crystal	space group	system	theory	remark	volume [Å³/atom]	experiment
Sn3S2Se	Immm	-	MACE-MPA-0 (machine-learned potential)	-	26	-
WP₂	C2/m, No. 12	+1% biaxial strain in the (010) plane	PBEsol	-	15	unstrained WP2 (C2/m): volume = 14.60 Å³/atom (diffraction)
Mg₂CdZn₃O₆	R3, No. 146	+2.4% uniaxial strain along [0001]	PBEsol	-	13	-
hexagonal Co₃N	-	-	PBE	-	10	-
BC₂N	Pmm2, No. 25	-2.25% biaxial strain in the (100) plane	SevenNet-0+D3(BJ) (machine-learned potential)	-	6	-
cubic RbCaBr₃	-	-	PBEsol	-	36	-
HfPtS₄	P2/m, No. 10	-1.5% biaxial strain in the (100) plane	r²SCAN+D3(BJ)	-	20	-
Hf₂Zr₂C₃N	R3̄m, No. 166	+1% biaxial strain in the (0001) plane	PET-OMat-S (machine-learned potential)	-	13	-
MnNi2Si	P42/mmc	-	PBEsol	not the ground state	11	-
Mg₂GeHfO₆	R3, No. 146	-	PBEsol	-	11	-
double perovskite Ba₂NiMoO₆	Fm3̄m, No. 225	-	PBE	not the ground state	13	volume = 13.03 Å³/atom (diffraction)
rocksalt YS	-	at 1.5 GPa	PBEsol	-	20	YS (Fm-3m) at ambient pressure: volume = 20.65 Å³/atom (diffraction)
GeSi₅C₅Sn	Cm, No. 8	-	MACE-MPA-0 (machine-learned potential)	-	13	-
CaB₆	Pm3̄m, No. 221	+2.4% biaxial strain in the (110) plane	PBE	-	11	unstrained CaB6 (Pm-3m): volume = 10.17 Å³/atom (diffraction)
Rb₄Fe₃HgF₁₂	R3̄m, No. 166	-	PBE+U	-	18	-
La₂CdPb	Amm2, No. 38	-	PET-OMAD-S (machine-learned potential)	-	32	-
YScInN₃	Imm2, No. 44	-	optB88-vdW	-	13	-
Cu₂PBr	P6̄m2, No. 187	at 2 GPa	optB88-vdW	-	20	-
ordered Hg₀.₅Zn₀.₅Te	P4̄m2, No. 115	-1.5% uniaxial strain along [001]	PBE	-	33	-
Ga4TeSe3	P3m1	+1% uniaxial strain along [0001]	SevenNet-0+D3(BJ) (machine-learned potential)	-	26	-
Pb6S3SeTe2	C2/m	-1% biaxial strain in the (100) plane	PET-OMAD-S (machine-learned potential)	-	28	-
HgPb2Sn	Cm	-	MACE-MPA-0 (machine-learned potential)	doubtful	29	-
ordered PdGe₀.₅Si₀.₅	P2₁/m, No. 11	-	PET-OMat-S (machine-learned potential)	-	16	-
γ-Si₃N₄	Fd3̄m, No. 227	-	LAK	-	8	Si3N4 (P63/m): volume = 10.39 Å³/atom (200 K, diffraction)
SbTaAs₂Cl₂	P6̄m2, No. 187	-	PBE+D3(BJ)	-	21	-
inverse perovskite Sc₃InC	-	-	PBEsol	-	18	-
baddeleyite (ZrO₂)	-	-	CHGNet 0.3.0 (machine-learned potential)	-	12	volume = 11.70 Å³/atom (diffraction)
Cu₃Al₂	C2/m, No. 12	+1% biaxial strain in the (001) plane	PET-OMat-S (machine-learned potential)	-	13	-
zincblende HfC	-	-	r²SCAN	-	16	-
Cu₃ZnO₄	Cmmm, No. 65	-	MACE-MPA-0 (machine-learned potential)	-	10	-
chalcopyrite ZnSnP2	I-42d	+1.5% uniaxial strain along [001]	PBEsol	-	22	-
ErPt₅	P6/mmm, No. 191	-0.8% uniaxial strain along [11-20]	PBEsol	-	18	-